- CdPbSSe (space group R3m, #160), neutral interstitial O (O_i), 28-atom supercell: rVV10 theoretical max. energy gap near EF 1.016 eV, theoretical HOMO-LUMO gap 1.016 eV
- MgZnO2 (space group Pmn21), Ag substituting for Zn, 1 in 8: DFT-r2SCAN theoretical max. energy gap near EF 1.625 eV, theoretical HOMO-LUMO gap 0.148 eV; vs observed: Mg0.5Zn0.5O (alloy): band gap = 4.5 eV (film)
- Cd3Hg2Se2Te3 (space group Cm, #8), neutral vacant Se site (VSe) (next to 1 Cd and 3 Hg), 30-atom supercell: DFT-HSE06 theoretical max. energy gap near EF 1.151 eV, theoretical HOMO-LUMO gap 1.151 eV
- Sc2PCl2I, sheet: DFT-HSE06 theoretical max. energy gap near EF 1.738 eV, theoretical HOMO-LUMO gap 1.738 eV
- ordered Hf0.25Ti0.75O2 (space group P2, #3), Nb substitutional on Ti (NbTi) (site 2 of 3), on 1 of 6 sublattice sites: DFT-PBEsol theoretical max. energy gap near EF 2.868 eV, theoretical HOMO-LUMO gap 0.000 eV
- O6Se2Ti (space group P2_1/c, #14): DFT-r2SCAN theoretical max. energy gap near EF 2.846 eV, theoretical HOMO-LUMO gap 2.846 eV
- Cd2SSe (space group P3m1), P substituting for Se, 1 in 9: DFT-HSE06 theoretical max. energy gap near EF 1.133 eV, largest local spin magnetic moment μ_spin 0.204 μ_B
- ringwoodite (dimagnesium silicate): HSE06+D4 theoretical max. energy gap near EF 6.625 eV, theoretical HOMO-LUMO gap 6.625 eV; vs observed: Mg2SiO4 (Pnma): optical gap = 8.4 eV (optical absorption and reflectivity)
- CrOCl (chromium(III) oxide chloride) (space group Pmmn, #59): optB88-vdW theoretical max. energy gap near EF 0.658 eV, theoretical HOMO-LUMO gap 0.658 eV; vs observed: band gap = 3.2 eV
- AlAs3GaIn (space group P1, #1), neutral In-on-Ga antisite (InGa) (site 2 of 2), 24-atom supercell: HSE06@PBE theoretical max. energy gap near EF 0.920 eV, theoretical HOMO-LUMO gap 0.920 eV
- wurtzite GaP (space group P63mc), under -1.5% of biaxial strain in the (0001) plane: PBE0@PBE theoretical max. energy gap near EF 2.742 eV, theoretical HOMO-LUMO gap 2.742 eV; vs observed: GaP (wurtzite, P63mc): band gap = 2.13 eV (nanostructure, 4 K)
- H4Mg3O5 (space group P-3m1, #164), neutral vacant Mg site (VMg) (site 2 of 2), 48-atom supercell: PBEsol+D3 theoretical max. energy gap near EF 3.667 eV, theoretical HOMO-LUMO gap 0.000 eV
- Ba2Hf7O16 (space group R-3, #148): optB88-vdW theoretical max. energy gap near EF 4.071 eV, theoretical HOMO-LUMO gap 4.071 eV
- ordered Ge0.25Si0.75 (space group Cm, #8): DFT-PBEsol theoretical max. energy gap near EF 0.404 eV, theoretical HOMO-LUMO gap 0.404 eV
- ordered Ge1.5Si1.5N4 (space group R-3m, #166), neutral vacant Ge site (VGe) (6-fold site), 28-atom supercell: DFT-PBE theoretical max. energy gap near EF 1.363 eV, theoretical HOMO-LUMO gap 0.000 eV
- Li2TaNbO6 (space group R3), W substituting for Ta, 1 in 4: PBE0 theoretical max. energy gap near EF 3.867 eV, theoretical HOMO-LUMO gap 0.000 eV
- Al4CdMgO8 (space group F-43m, #216): HSE06@PBE theoretical max. energy gap near EF 5.118 eV, theoretical HOMO-LUMO gap 5.118 eV
- Al3As5Ga3P (space group P3m1, #156): DFT-HSE06 theoretical max. energy gap near EF 1.452 eV, theoretical HOMO-LUMO gap 1.452 eV
- Cl2CrH12IN4 (space group C2/m, #12), neutral I-on-Cl antisite (ICl), 40-atom supercell: DFT-HSE06 theoretical max. energy gap near EF 3.643 eV, theoretical HOMO-LUMO gap 3.643 eV, total spin moment ms of the cell 6 μ_B, largest local spin magnetic moment μ_spin 2.954 μ_B
- S4Se2W3 (space group Cm, #8): GFN1-xTB (tight binding) (remark: doubtful: it relaxed to a cell whose proportions differ from the given one's by over 8%) theoretical max. energy gap near EF 1.597 eV, theoretical HOMO-LUMO gap 1.597 eV
- C3CaCd2N6 (space group C2/m, #12), O substitutional on N (ON) (site 1 of 2), with 16.7% oxygen: DFT-r2SCAN theoretical max. energy gap near EF 2.188 eV, theoretical HOMO-LUMO gap 0.000 eV
- HfSe2 (space group P-3m1), Br substituting for Se, under -0.5% of biaxial strain in the (0001) plane, 1 in 18: r2SCAN+rVV10 theoretical max. energy gap near EF 0.741 eV, theoretical HOMO-LUMO gap 0.000 eV; vs observed: undoped HfSe2 (P-3m1): band gap = 1.13 eV
- Sn2Ge2SSe3 (space group R3m): DFT (LDA) theoretical max. energy gap near EF 0.397 eV, theoretical HOMO-LUMO gap 0.397 eV
- ordered Ge0.25Si0.75O2 (space group P2/m, #10), B substitutional on Si (BSi) (site 1 of 2), with 8.33% boron: DFT-PBE theoretical max. energy gap near EF 3.353 eV, theoretical HOMO-LUMO gap 0.000 eV